We ran r2SCAN on yttrium indium nitride (Y$_4$InN$_5$) in I4/m and found that its cell volume per atom is 14 Å³ per atom.

We ran r2SCAN on scandium manganese silicide (ScMn$_4$Si$_2$) in P4$_2$/mnm and found that its magnetization M is 0.0 Bohr magnetons per atom.

When ordered Sc$_{0.75}$Ga$_{0.25}$N in Pmn2$_1$ is calculated with r2SCAN, the formation enthalpy is -1.7 eV per atom.

We ran r²SCAN+rVV10 on nickel gallium antimonide (Ni$_3$Ga$_2$Sb$_4$) in P-3m1 and found that its formation enthalpy is -0.2 eV per atom.

When nickel titanium sulfide (Ni$_2$TiS$_4$) in Imma is calculated with r2SCAN, the maximum local magnetic moment is 1.06 μB, the μ_0M_s is 0.00 T and the magnitude of the spin polarization at the Fermi level is 81 %.

We ran r2SCAN on LiSi3BO8 in P1 and found that its ρ is 2.59 g/cm^3, its E$_{compound}$ − E$_{competing}$ phases is 35 meV atom⁻¹ and its E$_{coh}$ is 6.25 eV per atom.

When Y5Bi3 in P63/mcm is calculated with r²SCAN+rVV10, the formation enthalpy is -0.9 eV per atom.

We ran r2SCAN on the aluminium oxide(10-1) surface in P2/m and found that its surface formation energy is 1.0 J m⁻². Experiment gives Al2O3 (phase not stated) a mean surface energy of 0.905 J/m² (face).

We ran PBEsol on intermetallic MnCo$_3$ in P6$_3$/mmc and found that its magnetization M is 0.0 Bohr magnetons per atom. When Co0.75Mn0.25 (alloy, Fm-3m) is measured, the saturation moment per atom is 0.5 μB (magnetisation).

When ErRu3O9 in P-3m1 (bands: r2scan) is calculated with constrained RPA (on r²SCAN's bands without spin), the partially screened Coulomb interaction U of the frontier d bands (cRPA) is 2.7 eV, the constrained-RPA Hund's rule coupling in the frontier d manifold is 0.26 eV, the frontier d-band interaction-to-bandwidth ratio U/W (cRPA) is 1.16 and the ion-to-ion electron-transfer cost over the orbitals' spread due to hopping is 1.23.

When cesium silver cobalt fluoride (CsAgCoF$_6$) in P-1 is calculated with r²SCAN+U, the ρ is 4.70 g/cm^3 and the E$_{compound}$ − E$_{competing}$ phases is -4 meV atom⁻¹.

When LaVMn2 in Cmcm is calculated with r2SCAN, the computed band-gap energy is 0.0 eV.

We ran r²SCAN+DMFT at 600 K with a fixed double counting, paramagnetic on intermetallic MnPd$_5$Pt$_3$ in P31m (double counting: fixed, bands: r2scan, kelvin: 600) and found that its DMFT spectral gap in the paramagnetic state is 0.0 eV, its largest long-lived local moment of the paramagnet along a single axis from dynamical mean-field theory is 4.10 μB and its largest unscreened (instantaneous) local moment along one axis within DMFT is 4.18 μB.

We ran r²SCAN+rVV10 on zinc tin selenide (ZnSnSe$_2$) in Pmn2$_1$ and found that its magnetization M is 0.0 Bohr magnetons per atom.

We ran r2SCAN on strontium molybdenum carbide (SrMoC) in Cmm2 (remark: the magnetic order is undecided) and found that its maximum local magnetic moment is 0.05 μB, its μ_0M_s is 0.00 T and its magnitude of the spin polarization at the Fermi level is 6 %.

We ran HSE06 on Ge$_2$NiO$_5$ in P-1 and found that its computed lowest direct bandgap is 3.70 eV and its ρ is 5.64 g/cm^3.

When intermetallic HfV$_2$Zn$_4$ in P-6m2 is calculated with r2SCAN, the formation enthalpy is -0.1 eV per atom.

We ran r2SCAN on indium tin telluride (InSn$_2$Te) in P-3m1 and found that its magnetization M is 0.0 Bohr magnetons per atom.

When Ca4NiO5 in P-3m1 is calculated with r²SCAN+U (remark: the magnetic order is undecided), the maximum local magnetic moment is 1.70 μB, the μ_0M_s is 0.18 T and the ferromagnetic stabilization energy relative to the lowest competing magnetic order is 0.0 meV per magnetic atom.

We ran diffusion Monte Carlo on cohesion (with LDA's fixed nodes) on AlB$_{23}$Si$_5$ in Cm and found that its DMC cohesive energy is 5.70 eV per atom.

When lanthanum hafnium nitride (La$_3$Hf$_4$N$_3$) in P3 is calculated with r2SCAN, the magnetization M is 0.0 Bohr magnetons per atom.

When MoO(OH) in Pmn21 is calculated with r²SCAN+U, the maximum local magnetic moment is 1.74 μB, the μ_0M_s is 0.00 T and the ferromagnetic stabilization energy relative to the lowest competing magnetic order is -37 meV per magnetic atom.

We ran r²SCAN+U on C$_2$FeGaLi$_2$O$_{14}$Zn$_6$ in Pc and found that its ρ is 4.48 g/cm^3 and its E$_{compound}$ − E$_{competing}$ phases is 43 meV atom⁻¹.

When TaNbSi2N6 in Pm is calculated with r2SCAN, the cell volume per atom is 12 Å³ per atom.

When gadolinium bismuth oxide (GdBiO$_3$) in P6$_3$/mmc is calculated with r2SCAN, the B$_0$ is 128 GPa.

When GeS$_5$Sr$_2$Zn in P2$_1$/c is calculated with r2SCAN, the formation enthalpy is -1.4 eV per atom.

We ran r2SCAN on intermetallic HfCu$_2$ in I4/mmm (without spin polarization) and found that its formation enthalpy is -0.1 eV per atom.

When Sc2Sn3N4 in P21/m is calculated with r²SCAN+rVV10, the formation enthalpy is -0.9 eV per atom.

When Be2BO2(BO3) in Ima2 is calculated with r2SCAN, the formation enthalpy is -2.8 eV per atom.

When rubidium neodymium niobium oxide (RbNdNb$_2$O$_6$) in P1 (without spin polarization) is calculated with r2SCAN, the ρ is 5.44 g/cm^3 and the electronic density of states at the Fermi level N(E$_F$) is 0.097 per eV per atom.

When copper aluminum oxide (Cu$_3$Al$_2$O$_6$) in C2/m is calculated with r²SCAN+U, the formation enthalpy is -1.9 eV per atom.

We ran r2SCAN on SmCrCoSi2 in P4/nmm (remark: 4f moments left out) and found that its maximum local magnetic moment is 2.90 μB, its μ_0M_s is 0.00 T, its magnitude of the spin polarization at the Fermi level is 0.00 % and its ferromagnetic stabilization energy relative to the lowest competing magnetic order is -284 meV per magnetic atom.